CaMg₂Se₃ (No. 164), fixed CaMg₂S₃ cell by RS-DDH => calculated band gap 3.10 eV
BaIn2TeSe3 (C2), -2% biaxial strain in the (100) plane by HISS+SOC => calculated band gap 2.54 eV
Ba2CuO2F (R-3m), +1% biaxial strain in the (0001) plane by RS-DDH => calculated band gap 4.79 eV
SnPb₃F₄Br₄ (No. 8), under uniaxial strain of -1.6% in the [010] direction by DD-RSH-CAM+SOC => calculated band gap 3.47 eV
Cu₂AlGaSe₂Te₂ (No. 5) by evGW0@r2SCAN => calculated band gap 1.38 eV
InAl₂NP₂ (No. 156), pressurized to 8 GPa by WC => calculated band gap 0.15 eV
B₄PAs₂Sb (No. 160) by HISS+SOC => calculated band gap 1.28 eV
Pt2AlGaGe2 (P-4m2) by r2SCAN meta-GGA => calculated band gap 0.00 eV
gamma-CuBr by DD-r2SCANH => calculated band gap 1.66 eV [experimental value: band gap 3.08 eV (direct)]
WNi4Cu (F-43m) by DFT (PBEsol) => calculated band gap 0.00 eV
CaRu2As2 (I4/mmm) by DFT-LDA => calculated band gap 0.00 eV
CsNbOBrCl₃ (No. 1) by DD-r2SCANH => calculated band gap 4.85 eV
Ta₂AlSn₃ (No. 42) by vdW-DF-cx => calculated band gap 0.00 eV
Au₅Sn (No. 155), under uniaxial strain of +0.75% in the [0001] direction by HSE06 hybrid DFT => calculated band gap 0.00 eV [experimental value: unstrained Au5Sn (R32): band gap 0 eV (a metal, no gap)]
BaPdSn (No. 194) by LDA (VWN) => calculated band gap 0.00 eV
Ge7S2SeTe4 (R3m) by HSE06 hybrid DFT => calculated band gap 0.42 eV
Zr₂SSe₃ (No. 164) by GFN1-xTB (tight binding) (remark: doubtful: it relaxed to a cell whose proportions differ from the given one's by over 8%) => calculated band gap 0.09 eV
Hg2CdSeTe2 (Imm2), at 3 GPa by r2SCANh+SOC => calculated band gap 0.26 eV
Zn₂GeO₄ (No. 74) by TASK => calculated band gap 2.76 eV [experimental value: Zn2GeO4 (R-3): band gap 4.4 eV (powder, diffuse reflectance)]
LaW₂Ge₂C (No. 123) by HSE06 hybrid DFT => calculated band gap 0.00 eV
CeOsSi3 (I4mm) by revTPSS => calculated band gap 0.00 eV
Al2Se5 (I4/m), +1% uniaxial strain along [100] by r2SCAN+D4 => calculated band gap 1.88 eV
Cs₃LaLu₂S₆ (No. 8) by DFT-LDA => calculated band gap 2.05 eV
K3ScCl6 (R-3), +0.8% uniaxial strain along [0001] by HSE06 hybrid DFT => calculated band gap 5.84 eV
Ni₂SnPbO₆ (No. 146) by r2SCAN+rVV10 => calculated band gap 0.35 eV
Sn2Cd2SeTe3 (Pm) by DFT-LDA => calculated band gap 0.32 eV
Ti2Si3 (Fdd2) by HSE06 hybrid DFT => calculated band gap 0.00 eV
ThCr2Si2-type SrCo₂Si₂, (001)-plane biaxial strain: +1% by WC => calculated band gap 0.00 eV
Tl₂H₂I₃Br (No. 42), (001)-plane biaxial strain: +0.5% by HISS => calculated band gap 3.00 eV
Cs₂PtF₄Cl₂ (No. 139), under uniaxial strain of -1% in the [001] direction by HSE06 hybrid DFT => calculated band gap 3.56 eV
SrY₂F₈ (No. 12) by HISS => calculated band gap 10.57 eV
InGa₂AlAs₄ (No. 25), (001)-plane biaxial strain: +1.6% by r2SCANh => calculated band gap 1.27 eV